Ge1 N2 Zn1 [R3m] by DFT-PBE (remark: without LO-TO splitting) -> top zone-centre optical mode 743 cm-1; vs expt.: Ge1 N2 Zn1 (Pna21): highest zone-centre phonon = 785.9 cm⁻¹ (single crystal, polarized micro-Raman)
Li2SnWO6 [R3] by PET-OMat-S (machine-learned potential) (remark: without LO-TO splitting) -> top zone-centre optical mode 830 cm-1
S2 Ti1 [P-3m1] by PBE+D3(BJ) (remark: without LO-TO splitting) -> top zone-centre optical mode 384 cm-1
Sc2 Se2 Te1 [R3m] by DFT (LDA) (remark: without LO-TO splitting) -> top zone-centre optical mode 279 cm-1
Cd1 Hg1 Te2 [P3m1], (0001) biaxial strain, ε = +1.5% by Stillinger-Weber (force field) (remark: without LO-TO splitting) -> top zone-centre optical mode 195 cm-1
Br6 Cs2 In1 Y1 [Fm-3m], in the Cs2NaYBr6 lattice by r2SCAN+SOC (remark: without LO-TO splitting) -> top zone-centre optical mode 215 cm-1
Pt1 Si1 Zr1 [F-43m], (001) in-plane biaxial strain of -1.5%, no out-of-plane cell relaxation by DFT (LDA) (remark: without LO-TO splitting) -> top zone-centre optical mode 290 cm-1
Bi1 S3 Sb1, free-standing 2D crystal by DFT (LDA) (remark: without LO-TO splitting) -> top zone-centre optical mode 282 cm-1